Computed values

* Ge$_3$Si$_5$ [Cmm2, #35]: GFN1-xTB (tight binding) volume 23 Å³ per atom
* rutile TiO2 [P42/mnm], -3% biaxial strain in the (110) plane: vdW-DF2 volume 11 Å³ per atom [experiment: unstrained TiO2 (P42/mnm): volume = 10.39 Å³/atom (diffraction)]